Simulation summary

* trigonal SrMg2N2 (No. 164), (0001) biaxial strain, ε = +0.8%: LDA hole mass (harmonic mean over directions) 0.435 m_e, energy relative to the unstrained cell 1.228 meV/atom, mean in-plane stress, positive in tension 1.836 GPa
* cubic potassium tantalate, (001) plane strained biaxially by +2%, remaining dimensions unchanged: HSE06@PBE calculated band gap 3.80 eV; vs lab value: unstrained KTaO3 (Pm-3m): band gap 3.4 eV
* trigonal ScAl2N3 (No. 164): GLLB-SC calculated smallest direct gap 3.638 eV
* magnesium aluminate spinel (No. 227), [001] axis strained uniaxially by -2%: GGA-PBEsol energy relative to the unstrained cell 1.879 meV/atom, uniaxial stress, positive in tension -2.954 GPa
* tetragonal Ti2RuAl (No. 123): r²SCAN (remark: without LO-TO splitting) highest zone-center phonon frequency 329 cm-1
* hcp Hf (P63/mmc), +4.5% shear strain between [1-100] and [11-20]: GGA-PBEsol density of states within about 0.2 eV of the Fermi level 0.849 states/eV per atom, Drude plasma energy (mean over directions) 4.240 eV, resistivity times mean free path, ρλ (mean over directions) 13.13 10⁻¹⁶ Ω m², energy relative to the unstrained cell 7.525 meV/atom, shear stress 2.517 GPa
* β-tin (No. 141), (001) plane strained biaxially by +2.4%, remaining dimensions unchanged: WC lowest optical phonon at the zone centre (negative if imaginary) 45.86 cm⁻¹
* cubic lutetium dihydride, (001) biaxial strain, ε = +0.75%: vdW-DF-cx (remark: without LO-TO splitting) highest zone-center phonon frequency 1229 cm-1; vs lab value: unstrained LuH2 (Fm-3m): highest zone-centre phonon 1200 cm⁻¹ (powder, Raman spectroscopy)